Calculated properties

crystal & space group & lab value & functional & atomic volume [Å³ per atom] \\
\hline
1T-SnSe2 & P-3m1 & volume = 25.74 Å³/atom (diffraction) & r2SCAN+rVV10 & 26.3 \\
α-gallium fluoride & - & volume = 11.77 Å³/atom (293 K, diffraction) & revTPSS & 12.2 \\